Calculated properties

At the RPBE level, TiAsTe (space group Immm) shows a H adsorption energy (RPBE) of 0.74 eV, an adsorption energy of OH calculated with the RPBE functional of 0.35 eV and a DFT-RPBE adsorption energy of atomic hydrogen minus that of OH of 0.38 eV.
At the r²SCAN level, LiGdMo2O8 (space group I-4) (remark: the magnetic order is undecided) shows a maximum local magnetic moment of 6.89 μB, a magnetic polarization J of 0.55 T and an E(lowest non-FM order) − E(FM) of 0.0 meV per magnetic atom.
According to r²SCAN, AcPt2Al (space group Pnma) has a net spin moment of 0.00 Bohr magnetons per atom.
According to HSE06, stannite Cu2CdSnS4 (space group I-42m) has a calculated smallest direct gap of 1.09 eV. Experiment gives it a band gap of 1.45 eV.
At the r²SCAN level, the (110) surface of PtCd (space group P4/mmm) shows a surface energy γ of 1.29 J m-2.
According to HSE06, Ca3Al3SbSi2O14 (space group P321) has a ΔEf of -2.93 eV per atom.
According to r²SCAN, Cu2ScO4 (space group C2/c) has a maximum local magnetic moment of 0.57 μB, a magnetic polarization J of 0.00 T and an E(lowest non-FM order) − E(FM) of -8 meV per magnetic atom.
According to r²SCAN, LaZrPt (space group P4/nmm) has a volume per atom of 25.9 Å³/atom.
At the r2SCAN+rVV10 level, a (10-2)-oriented Y2RuO6 surface (space group P2_1/c) shows a valence band maximum below the vacuum level of 6.31 eV.
According to r2SCAN+rVV10, IrSbSe4 (space group C2/m) has a G of 11 GPa and an elastic modulus of 30 GPa.
According to r2SCAN+rVV10, Co2Nb4Te13 (space group C2/m) has a G of 16 GPa and an elastic modulus of 42 GPa.
According to r²SCAN, Mn3CoSi4 (space group R3) (ISPIN = 1) has a ΔEf of -0.28 eV per atom.
At the r2SCAN+rVV10 level, the (31-1) surface of TiV2O4 (space group C2/m) shows a surface energy γ of 1.35 J m-2.
At the an estimate of Ce³⁺'s light (PBEsol ΔSCF and a learned potential's force constants) level, Sr3La4O9 (space group Cc) shows a predicted Stokes shift ΔS of the Ce³⁺ activator of 0.41 eV and a predicted full width at half maximum of each of the two Ce³⁺ emission sub-bands at room temperature of 261 meV.
According to r²SCAN, ordered ZnSe0.2S0.8 (space group I-4) has a G of 35 GPa and an elastic modulus of 90 GPa.
According to r²SCAN, Ti4AlN2 (space group Cmcm) has a G of 119 GPa and an elastic modulus of 294 GPa.
According to r²SCAN, CaCoGeH (space group P4/nmm) has a net spin moment of 0.00 Bohr magnetons per atom.
At the r2SCAN+U level, BaCu2V2O8 (space group I-42d) shows a ΔEf of -2.15 eV per atom.
At the r²SCAN level, neutral Va_O in monoclinic ZrO2 (space group P2_1/c) (O-rich limit) shows a ΔEf of 6.49 eV.
At the r²SCAN level, a (102)-oriented CuMg2InSe4 surface (space group I-42m) shows a surface energy γ of 0.50 J m-2.
At the r2SCAN, from the Fermi surface level, Zr3N2 (space group R-3c) shows an average unscreened plasma frequency of 3.06 eV.
According to r²SCAN, InAl8 (space group I4/mmm) has a net spin moment of 0.00 Bohr magnetons per atom.
At the r²SCAN level, ZrMoN2 (space group R-3m) shows a G of 117 GPa and an elastic modulus of 311 GPa.
At the r²SCAN level, a (010)-oriented Zr2TiN3 surface (space group Immm) shows a work function of 2.32 eV.